Simulation summary

[r²SCAN] Pd6Ga2As (space group P-62m): atomic volume = 15 Å3/atom
[r2SCAN+U] SrLa2Cu2O6 (space group I4/mmm): atomic volume = 13 Å3/atom
[r²SCAN] Ca2Rh2Cu (space group Immm): atomic volume = 20 Å3/atom
[r²SCAN] Cu8As (space group I4/mmm): atomic volume = 12 Å3/atom
[r2SCAN+rVV10] Ra3SrPo4 (space group Cmmm): atomic volume = 47 Å3/atom
[r²SCAN] Ba2AgZn2Al (space group Ibam): atomic volume = 29 Å3/atom
[r²SCAN] Sc5Ni3 (space group P63/mcm): atomic volume = 18 Å3/atom
[r2SCAN+rVV10] Ca2Bi (space group P4/nmm): atomic volume = 32 Å3/atom [lab value: Ca2Bi (I4/mmm): volume = 30.71 Å³/atom (diffraction)]
[r²SCAN] LaMgRhGe2 (space group I-4m2): atomic volume = 20 Å3/atom
[r²SCAN] Li3B7O12 (space group P-1): atomic volume = 9 Å3/atom [lab value: volume = 9.35 Å³/atom (diffraction)]
[r²SCAN] Ni7Pd (space group P-6m2): atomic volume = 11 Å3/atom
[r²SCAN] TaW3B4 (space group Pmm2): atomic volume = 11 Å3/atom
[r2SCAN+rVV10] RbNdHgTe3 (space group Cmcm): atomic volume = 36 Å3/atom
[r²SCAN] YMgAl (space group P-62m): atomic volume = 24 Å3/atom
[r²SCAN] Sc3ZrIn (space group C2/m): atomic volume = 24 Å3/atom
[r2SCAN+rVV10] CsRbSnTe3 (space group P-1): atomic volume = 45 Å3/atom
[r2SCAN+rVV10] RbIrSe2 (space group P-3m1): atomic volume = 24 Å3/atom
[r2SCAN+rVV10] Na3BaAs2 (space group Immm): atomic volume = 27 Å3/atom
[r2SCAN+U] MgFeAlCr3O8 (space group P1): atomic volume = 10 Å3/atom
[r²SCAN] LaHfTiIr2 (space group I-4m2): atomic volume = 21 Å3/atom
[r²SCAN] ScMg2Zn3 (space group P-3m1): atomic volume = 17 Å3/atom
[r²SCAN] Mo5Cr (space group Cmmm): atomic volume = 15 Å3/atom
[r²SCAN] W2CoPt8 (space group C2/m): atomic volume = 15 Å3/atom
[r²SCAN] CaY4Cu5 (space group P4/mmm): atomic volume = 21 Å3/atom